Q: What does r2SCAN give for Au2CoGa2 [P3m1] (remark: doubtful)?
A: The mean atomic volume is 16.9 Å³/atom.

Task: estimate the PET-OMat-S (machine-learned potential) result for C4Cr3Nb [Pm-3m] (-3% (001) biaxial strain, out-of-plane dimension fixed).
Answer: elastic strain energy 27.94 meV per atom and half-trace of the in-plane stress tensor (compression negative) -18.16 GPa

Measurements on C9H6FeO8 (P-1) at ambient pressure find a volume of 11.81 Å³/atom (100 K, diffraction).
Q: What does HSE06+D3(BJ) give for C9H6FeO8 [P-1] (at 1 GPa)?
A: The mean atomic volume is 10.9 Å³/atom.

Q: What does HSE06 give for MnNa2SnTe4 [P-4]?
A: The magnetic moment per atom is 0.00 μB per atom.

Measurements on Sr2CoWO6 (P21/c) find an ordered moment of 2.35 μB (powder, for Co, 4 K, neutron diffraction).
Q: What does r2SCAN give for Sr2CoWO6 [I4/m]?
A: The highest spin moment of any atom is 2.677 μ_B.

Task: estimate the r2SCAN result for Al4N3P [Amm2] (remark: doubtful: the result may have an error that comes from the set-up or the analysis).
Answer: average distance from the Al site to its first coordination shell 1.998 Å

Q: What does PBEsol+DMFT give for CrTi2NbN4 [I-4m2]?
A: The computed band gap is 0.00 eV.

Task: estimate the PBEsol result for AuCs3PRb2Sb [R3m].
Answer: hole effective mass mh* harmonically averaged over directions 0.875 m_e

Q: What does PBEsol give for Li3SbS4 [I4/mmm] (at 6 GPa)?
A: The density of states within about 0.2 eV of the Fermi energy is 0.474 states/eV per atom.

Task: estimate the r2SCAN result for Al5AuMoTa [Pmm2] (+1% (100) biaxial strain, out-of-plane dimension fixed).
Answer: mean NN distance 2.682 Å, minimum first-shell coordination distance d_min of Al 2.677 Å and longest Al–X distance (X = first-shell neighbor) 3.055 Å

Task: estimate the PBEsol result for In2Ga2B4AsP7 [P1] (P1 order with 32% unlike pairs).
Answer: mean atomic volume 16.7 Å³/atom

Q: What does SevenNet-0 (machine-learned potential) give for AlCd4O7Sc [P6_3/mmc]?
A: The Voigt–Reuss–Hill shear modulus is 25.10 GPa, the Young's modulus E in the Hill approximation is 70.30 GPa, the elastic stiffness coefficient c11 is 145.6 GPa, the elastic stiffness coefficient c12 is 94.18 GPa, the elastic stiffness coefficient c13 is 96.12 GPa and the elastic stiffness coefficient c33 is 207.6 GPa.